Simulation summary

When MgCaO2 (space group R-3m) (-2% biaxial strain in the (11-20) plane) is calculated with PBE, the volume is 11.6 Å³ per atom. We ran r2SCAN on SnSi6C7 (space group No. 160) (+2% biaxial strain in the (0001) plane) and found that its volume is 11.5 Å³ per atom. We ran rev-vdW-DF2 on Li4NCl (space group No. 187) and found that its volume is 12.6 Å³ per atom. When BST50 (space group No. 107) is calculated with rigid-ion Morse (force field) (remark: doubtful), the volume is 12.5 Å³ per atom. We ran PBE on Al3GaN4 (space group No. 156) and found that its volume is 10.9 Å³ per atom. We ran PBEsol on Ti2ZrN3 (space group No. 164) (-3% biaxial strain in the (10-10) plane) and found that its volume is 9.8 Å³ per atom. In experiments on unstrained YAlO3 (P63/mmc), the volume is 12.34 Å³/atom (diffraction). We ran PBE on yttrium orthoaluminate (space group No. 167) (-1% biaxial strain in the (0001) plane) and found that its volume is 10.2 Å³ per atom. We ran PBEsol on Zn3Ni (space group No. 221) and found that its volume is 12.4 Å³ per atom. When zinc-blende gallium antimonide (+3% uniaxial strain along [111]) is calculated with PBEsol, the volume is 29.1 Å³ per atom. When SiGe (space group No. 156) (+1.5% biaxial strain in the (0001) plane) is calculated with GFN1-xTB (tight binding), the volume is 23.7 Å³ per atom. When Ga4ZnCdO8 (space group No. 216) (+1.2% uniaxial strain along [110]) is calculated with PBEsol, the volume is 11.0 Å³ per atom. We ran PBE on AlIn3P2Sb2 (space group No. 160) (+1% uniaxial strain along [11-20]) and found that its volume is 30.1 Å³ per atom. When Zr3PtS8 (space group R-3m) (-3% biaxial strain in the (11-20) plane) is calculated with PET-OMat-S (machine-learned potential), the volume is 21.7 Å³ per atom. We ran r2SCAN on NbHfPb2O6 (space group No. 225) and found that its volume is 13.7 Å³ per atom. When Zr3C2 (space group No. 194) is calculated with MACE-MPA-0 (machine-learned potential), the volume is 15.9 Å³ per atom. Experiment gives unstrained NbAs (I41md) a volume of 17.39 Å³/atom (diffraction). When NbAs (space group I41md) (+1% biaxial strain in the (001) plane) is calculated with WC, the volume is 17.5 Å³ per atom.